G₀W₀@HSE06 gives Bi<sub>7</sub>Ta<sub>3</sub>O<sub>18</sub> [P1, No. 1] a minimum direct energy gap E<sub>g</sub> from HSE06-based G₀W₀ of 4.40 eV and a minimum direct gap minus fundamental gap (G0W0 on HSE06) of 0.19 eV.

G₀W₀@HSE06 gives InGeSe3 [P-31m] a minimum direct energy gap E<sub>g</sub> from HSE06-based G₀W₀ of 2.14 eV and a minimum direct gap minus fundamental gap (G0W0 on HSE06) of 0.42 eV.

G₀W₀@HSE06 gives ordered AlSb<sub>0.5</sub>P<sub>0.5</sub> [I-42d, No. 122] a minimum direct energy gap E<sub>g</sub> from HSE06-based G₀W₀ of 2.17 eV and a minimum direct gap minus fundamental gap (G0W0 on HSE06) of 0.00 eV.

G₀W₀@HSE06 predicts that RuP<sub>3</sub> [P-1, No. 2] has a minimum direct energy gap E<sub>g</sub> from HSE06-based G₀W₀ of 1.87 eV and a minimum direct gap minus fundamental gap (G0W0 on HSE06) of 0.16 eV.

G₀W₀@HSE06 gives BiGaS<sub>3</sub> [P2<sub>1</sub>/m, No. 11] a minimum direct energy gap E<sub>g</sub> from HSE06-based G₀W₀ of 2.94 eV and a minimum direct gap minus fundamental gap (G0W0 on HSE06) of 0.33 eV.

G₀W₀@HSE06 gives AlTa3O9 [P-6c2] a minimum direct energy gap E<sub>g</sub> from HSE06-based G₀W₀ of 7.38 eV and a minimum direct gap minus fundamental gap (G0W0 on HSE06) of 0.22 eV.

G₀W₀@HSE06 predicts that ordered Ga<sub>0.25</sub>Al<sub>0.75</sub>N [Pm, No. 6] has a minimum direct energy gap E<sub>g</sub> from HSE06-based G₀W₀ of 5.83 eV and a minimum direct gap minus fundamental gap (G0W0 on HSE06) of 0.00 eV. Measurements on Ga0.25Al0.75N (alloy, wurtzite, P63mc) find a band gap of 5.25 eV (film, 300 K, deep-UV photoluminescence).

G₀W₀@HSE06 predicts that Zn2Si2AsP3 [C2] has a minimum direct energy gap E<sub>g</sub> from HSE06-based G₀W₀ of 2.19 eV and a minimum direct gap minus fundamental gap (G0W0 on HSE06) of 0.00 eV.

G₀W₀@HSE06 gives zincblende GaSb [F-43m, No. 216] a minimum direct energy gap E<sub>g</sub> from HSE06-based G₀W₀ of 0.95 eV and a minimum direct gap minus fundamental gap (G0W0 on HSE06) of 0.00 eV. In the lab, GaSb (F-43m) shows a band gap of 0.75 eV (zincblende, 300 K, direct).

G₀W₀@HSE06 gives Ag4Bi2O5 [Pnna] a minimum direct energy gap E<sub>g</sub> from HSE06-based G₀W₀ of 3.20 eV and a minimum direct gap minus fundamental gap (G0W0 on HSE06) of 0.07 eV.

G₀W₀@HSE06 predicts that CdGeN2 [Pna21] has a minimum direct energy gap E<sub>g</sub> from HSE06-based G₀W₀ of 2.72 eV and a minimum direct gap minus fundamental gap (G0W0 on HSE06) of 0.00 eV.

G₀W₀@HSE06 predicts that Cd4TeSeS2 [I-4] has a minimum direct energy gap E<sub>g</sub> from HSE06-based G₀W₀ of 2.10 eV and a minimum direct gap minus fundamental gap (G0W0 on HSE06) of 0.00 eV.

G₀W₀@HSE06 predicts that beta-Ga<sub>2</sub>Se<sub>3</sub> has a minimum direct energy gap E<sub>g</sub> from HSE06-based G₀W₀ of 2.65 eV and a minimum direct gap minus fundamental gap (G0W0 on HSE06) of 0.00 eV. As measured, Ga2Se3 (Cc) has a band gap of 2.28 eV (optical absorption edge).

G₀W₀@HSE06 predicts that Tl<sub>3</sub>PmS<sub>3</sub> [P2<sub>1</sub>/m, No. 11] (remark: 4f levels left out) has a minimum direct energy gap E<sub>g</sub> from HSE06-based G₀W₀ of 2.61 eV and a minimum direct gap minus fundamental gap (G0W0 on HSE06) of 0.45 eV.

G₀W₀@HSE06 gives ordered ZnSe<sub>0.8</sub>S<sub>0.2</sub> [R3m, No. 160] a minimum direct energy gap E<sub>g</sub> from HSE06-based G₀W₀ of 3.00 eV and a minimum direct gap minus fundamental gap (G0W0 on HSE06) of 0.00 eV. In the lab, ZnSe0.8S0.2 (P63mc) shows a band gap of 2.84 eV (nanostructure, UV-vis absorption edge).

G₀W₀@HSE06 predicts that In3GaO6 [Ia-3] has a minimum direct energy gap E<sub>g</sub> from HSE06-based G₀W₀ of 3.64 eV and a minimum direct gap minus fundamental gap (G0W0 on HSE06) of 0.09 eV.

G₀W₀@HSE06 gives BaNb<sub>2</sub>O<sub>3</sub>(AsO<sub>4</sub>)<sub>2</sub> [R-3m, No. 166] a minimum direct energy gap E<sub>g</sub> from HSE06-based G₀W₀ of 4.62 eV and a minimum direct gap minus fundamental gap (G0W0 on HSE06) of 0.00 eV.

G₀W₀@HSE06 gives LaBi<sub>2</sub>O<sub>4</sub>Br [P4/mmm, No. 123] a minimum direct energy gap E<sub>g</sub> from HSE06-based G₀W₀ of 3.30 eV and a minimum direct gap minus fundamental gap (G0W0 on HSE06) of 0.60 eV.

G₀W₀@HSE06 gives Sr<sub>4</sub>CoNbO<sub>8</sub> [Cmmm, No. 65] a minimum direct energy gap E<sub>g</sub> from HSE06-based G₀W₀ of 4.12 eV and a minimum direct gap minus fundamental gap (G0W0 on HSE06) of 0.03 eV.

G₀W₀@HSE06 predicts that β-Ca<sub>3</sub>Al<sub>2</sub>N<sub>4</sub> has a minimum direct energy gap E<sub>g</sub> from HSE06-based G₀W₀ of 4.70 eV and a minimum direct gap minus fundamental gap (G0W0 on HSE06) of 0.00 eV.

G₀W₀@HSE06 gives CsBa<sub>2</sub>Ga<sub>2</sub>F<sub>11</sub> [I4/mmm, No. 139] a minimum direct energy gap E<sub>g</sub> from HSE06-based G₀W₀ of 11.51 eV and a minimum direct gap minus fundamental gap (G0W0 on HSE06) of 0.10 eV.

G₀W₀@HSE06 predicts that Cd4ZnS5 [I-4] has a minimum direct energy gap E<sub>g</sub> from HSE06-based G₀W₀ of 2.79 eV and a minimum direct gap minus fundamental gap (G0W0 on HSE06) of 0.00 eV.

G₀W₀@HSE06 predicts that ordered MgSe<sub>0.5</sub>S<sub>0.5</sub> [P-4m2, No. 115] has a minimum direct energy gap E<sub>g</sub> from HSE06-based G₀W₀ of 5.05 eV and a minimum direct gap minus fundamental gap (G0W0 on HSE06) of 0.00 eV.

G₀W₀@HSE06 predicts that Sn<sub>5</sub>S<sub>6</sub> [C2/m, No. 12] has a minimum direct energy gap E<sub>g</sub> from HSE06-based G₀W₀ of 1.29 eV and a minimum direct gap minus fundamental gap (G0W0 on HSE06) of 0.22 eV.

G₀W₀@HSE06 predicts that GaNb3O9 [C2/c] has a minimum direct energy gap E<sub>g</sub> from HSE06-based G₀W₀ of 6.24 eV and a minimum direct gap minus fundamental gap (G0W0 on HSE06) of 0.12 eV.

G₀W₀@HSE06 gives MgHgZn<sub>2</sub>S<sub>4</sub> [I-42m, No. 121] a minimum direct energy gap E<sub>g</sub> from HSE06-based G₀W₀ of 3.30 eV and a minimum direct gap minus fundamental gap (G0W0 on HSE06) of 0.00 eV.

G₀W₀@HSE06 gives MgCdSi<sub>2</sub>P<sub>4</sub> [I-4, No. 82] a minimum direct energy gap E<sub>g</sub> from HSE06-based G₀W₀ of 2.52 eV and a minimum direct gap minus fundamental gap (G0W0 on HSE06) of 0.00 eV.

G₀W₀@HSE06 gives Rb2LiNbS4 [Fddd] a minimum direct energy gap E<sub>g</sub> from HSE06-based G₀W₀ of 4.41 eV and a minimum direct gap minus fundamental gap (G0W0 on HSE06) of 0.00 eV.

G₀W₀@HSE06 predicts that Ga<sub>2</sub>Si<sub>2</sub>O<sub>7</sub> [C2/c, No. 15] has a minimum direct energy gap E<sub>g</sub> from HSE06-based G₀W₀ of 7.80 eV and a minimum direct gap minus fundamental gap (G0W0 on HSE06) of 0.00 eV.

G₀W₀@HSE06 gives MgP4 [P21/c] a minimum direct energy gap E<sub>g</sub> from HSE06-based G₀W₀ of 1.65 eV and a minimum direct gap minus fundamental gap (G0W0 on HSE06) of 0.13 eV.

G₀W₀@HSE06 predicts that In2GeTe [I-42d] has a minimum direct energy gap E<sub>g</sub> from HSE06-based G₀W₀ of 0.49 eV and a minimum direct gap minus fundamental gap (G0W0 on HSE06) of 0.00 eV.

G₀W₀@HSE06 gives MgGa<sub>2</sub>SnN<sub>4</sub> [I-42m, No. 121] a minimum direct energy gap E<sub>g</sub> from HSE06-based G₀W₀ of 2.99 eV and a minimum direct gap minus fundamental gap (G0W0 on HSE06) of 0.00 eV.